| Crystal | Space group | System | Method | Result | observed |
|---|---|---|---|---|---|
| Ga₃GdO₆ | R3, no. 146 | [0001] axis strained uniaxially by -2.4% | PBEsol+SOC | net moment 0.7 μB per atom | - |
| Sn3Si5 | P-43m | - | r2SCAN meta-GGA | density 4.081 g/cm³; mean distance to the nearest neighbour 2.476 Å; lattice constant a 5.868 Å; mean distance from the Si site to its 4 nearest neighbours 2.516 Å | - |
| Ni₆Ru₃WMo₂ | C2/m, no. 12 | - | SevenNet-l3i5 (machine-learned potential) | energy of formation 0.0 eV per atom | - |
| Sc₃LuLa₄O₁₂ | P-1, no. 2 | - | HSE06 hybrid DFT | mean distance from Sc to its 6 nearest neighbours 2.115 Å | - |
| HfK₂TeO₆ | Fm-3m, no. 225 | [001] axis strained uniaxially by +2.4% | r2SCAN-L | volume 13 Å³ per atom | - |
| Al₅PtIr₄ | P4/mmm, no. 123 | - | r2SCAN meta-GGA | lattice constant a 2.937 Å; lattice constant c 15.83 Å; density 13.36 g/cm³; mean distance to the nearest neighbour 2.600 Å | - |
| AlLaGe | I4₁md, no. 109 | - | LAK | calculated band gap 0.0 eV | band gap 0 eV (a metal, no gap) |
| Ca2CoO3 | P-3m1 | - | DFT (PBEsol) | bulk modulus 141 GPa | - |